## stannite ZnAg2SnTe4
hybrid DFT (HSE06) results
volume: 32 Å³ per atom

## YO2 [Immm]
DFT-PBEsol results
volume: 13 Å³ per atom
observed: YO2 (P21/c): volume = 17.16 Å³/atom (diffraction)